Calculated properties

compound & space group & case & method & remark & result & measured \\
\hline
BiOsTcO6 & P312 & - & r2SCAN & - & D$_{calc}$ 8.38 g cm⁻³; cohesive energy E$_c$ 5.09 eV/atom & - \\
cesium strontium trifluoride & Pnma, #62 & - & r2SCAN & - & magnetic moment 0.0 μB/atom & - \\
Lu2NpSc2Pt5 & P21/m & - & r2SCAN & the magnetic order is undecided & largest local moment 3.56 μ_B; magnetization 0.23 T; magnitude of the spin polarization at the Fermi level 6 % & - \\
Cu$_2$MgS$_2$ & C2, #5 & - & r2SCAN & - & formation energy from the elements -0.7 eV/atom & - \\
MnF3 & C2/c & - & HSE06 & - & atomic volume 14 Å^3/atom & volume = 12.55 Å³/atom (diffraction) \\
hafnium fluoride & I4/mmm, #139 & - & PBE & - & D$_{calc}$ 5.83 g cm⁻³; cohesive energy E$_c$ 5.85 eV/atom & HfF4 (C2/c): cohesive energy = 5.97 eV per atom (heats of formation); HfF4 (monoclinic, C2/c): density = 7.13 g/cm³ \\
Pb$_3$Al$_3$SbSi$_2$O$_{14}$ & P321, #150 & - & DD-r2SCANH with spin-orbit coupling & - & DD-r²SCANH E$_g$(min. direct) − E$_g$(fundamental) 0.23 eV & - \\
InAl4As5 & C2 & - & r2SCAN+rVV10 & - & magnetic moment 0.0 μB/atom & - \\
Sr$_3$AlSb$_3$ & Pnma, #62 & - & HSE06 & - & theoretical electronic band gap 0.8 eV & Sr3AlSb3 (Cmce): band gap = 0.7 eV \\
HgTi$_4$TaF$_4$ & R3m, #160 & compare: mixture & LDA & - & LDA equilibrium volume 14.38 Å^3/atom; formation energy in the local density approximation -1.900 eV/atom & - \\
Na$_3$AuS$_2$ & R-3c, #167 & - & r2SCAN & - & formation energy from the elements -1.1 eV/atom & - \\
Cs$_2$PdF$_6$ & Fm-3m, #225 & - & PBE & - & formation energy from the elements -2.1 eV/atom & - \\
MnZr2NS2 & P-3m1 & - & r2SCAN+rVV10 & - & magnetic moment 0.8 μB/atom & - \\
KZn2Si2 & #139 & - & PBE & - & D$_{calc}$ 3.80 g cm⁻³; formation energy with respect to competing phases 60 meV atom⁻¹; cohesive energy E$_c$ 2.44 eV/atom; density of states at the Fermi level 0.27 per eV per atom & - \\
TbAuZn & Pnma, #62 & - & PBE & - & bulk modulus K 85 GPa & - \\
potassium pentafluoromanganate(III) & P4/mmm, #123 & - & r2SCAN+U & - & theoretical smallest direct band-gap energy E$_g$,dir 2.16 eV & - \\